DFT results

## hemimorphite (H2Zn2SiO5)
MACE-MPA-0 (machine-learned potential) results
energy of formation: -1.89 eV per atom
expt.: formation enthalpy -3865 kJ/mol for Zn4Si2H4O10 (298.15 K, melt solution calorimetry)

## Ga2AlPAs2 [No. 8], (001) biaxial strain, ε = +1%
PET-OMAD-S (machine-learned potential) results
volume: 22.1 Å³ per atom

## tin dioxide [No. 152]
DFT (PBE) results
energy relative to the P6222 structure: -70.79 meV/atom

## MoWO6 [P4mm], -3.6% uniaxial strain along [110]
DFT (PBE) results
remark: doubtful: the cells may differ in a second way, such as a distortion that only some of them made, so their differences needn't come from the stated change
mean distance to the nearest neighbour: 1.797 Å
longest distance from O to its first shell of neighbours: 1.928 Å

## cubic perovskite calcium zirconate
mBJ results
remark: doubtful
hole mass (harmonic mean over directions): 1.528 m_e

## wurtzite gallium nitride, (11-20) biaxial strain, ε = -1.5%
GFN1-xTB (tight binding) results
remark: without LO-TO splitting
top optical phonon: 481 cm⁻¹
expt.: unstrained GaN (P63mc): highest zone-centre phonon 692 cm⁻¹ (300 K, inelastic x-ray scattering)

## Ge4ScBi3Te10 [No. 6]
DFT (PBEsol) results
theoretical smallest direct gap: 0.452 eV

## PbZrO3 [P4mm], +2% biaxial strain in the (001) plane
PET-MAD-S 1.6 (machine-learned potential) results
remark: without LO-TO splitting
top optical phonon: 544 cm⁻¹

## ordered Hf0.75Zr0.25N [No. 139], (110) biaxial strain, ε = -1.2%
DFT (PBE) results
density of states within about 0.2 eV of the Fermi level: 0.302 states/eV per atom
energy relative to the unstrained cell: 5.828 meV/atom
mean in-plane stress, positive in tension: -6.443 GPa

## Ni5S8 [C2/m]
r2SCAN meta-GGA results
density of states within about 0.4 eV of the Fermi level: 0.542 states/eV per atom

## BaCo2Bi2O [No. 123], (001) biaxial strain, ε = -0.75%
DFT (PBEsol) results
net moment: 0.54 μB per atom

## HgInGaTe4 [No. 39]
DFT (PBEsol) results
remark: doubtful: the gap is so narrow that the bands may be inverted
hole mass (harmonic mean over directions): 0.420 m_e

## MoReS4 [No. 187]
rev-vdW-DF2 results
energy of formation: -0.71 eV per atom

## GaPNSb [No. 156]
DFT (PBEsol) results
density: 5.684 g/cm³
mean distance to the nearest neighbour: 2.015 Å
lattice constant a: 3.122 Å
lattice constant c: 8.186 Å
mean distance from the P site to its first shell of neighbours: 1.712 Å

## SrPbTi2O6 [No. 107]
WC results
remark: doubtful: it includes the strain energy of another functional's geometry
energy of formation: -2.80 eV per atom

## Ca2AuAs [No. 225], (110) biaxial strain, ε = -1.5%
PBE+D3(BJ)+SOC results
remark: doubtful: the gap is so narrow that the bands may be crossed or inverted
theoretical smallest direct gap: 0.112 eV

## ordered Sn0.25Si0.75O2 [No. 12]
WC results
hole mass (harmonic mean over directions): 1.306 m_e

## bcc Fe [Im-3m]
DFT (PBE) results
volume: 11.3 Å³ per atom
expt.: volume 11.76 Å³/atom (298 K, diffraction)

## ordered HgS0.25Se0.75 [No. 8]
revPBE results
theoretical band gap: 0.00 eV

## ordered Ge0.75Si0.25O2 [No. 148]
rev-vdW-DF2 results
theoretical smallest direct gap: 1.569 eV

## Mg3SeTe2 [No. 44], -1.5% uniaxial strain parallel to [100]
DFT (PBEsol) results
lattice constant a: 4.374 Å
lattice constant b: 13.32 Å
lattice constant c: 6.312 Å
density: 3.677 g/cm³
mean distance to the nearest neighbour: 2.644 Å
shortest distance from Mg to its first shell of neighbours: 2.576 Å

## HfPtSi2 [No. 31], (001) biaxial strain, ε = -3.6%
DFT (PBE) results
volume: 15.3 Å³ per atom

## rock-salt indium arsenide, (111) biaxial strain, ε = +0.8%
GFN1-xTB (tight binding) results
energy relative to the unstrained cell: -0.407 meV/atom
mean in-plane stress, positive in tension: -0.315 GPa

## Nb7MoN8 [No. 25], (010) biaxial strain, ε = -1.6%
DFT (PBE) results
theoretical band gap: 0.00 eV